First-principles data

Experimentally, Cd (P63/mmc) at ambient pressure has a volume of 21.59 Å³/atom (diffraction). When hcp cadmium (P6_3/mmc) (at 4.5 GPa) is calculated with rSCAN (remark: doubtful: the k-mesh, or the interpolation on it, may be too coarse), the volume is 20.1 Å³ per atom.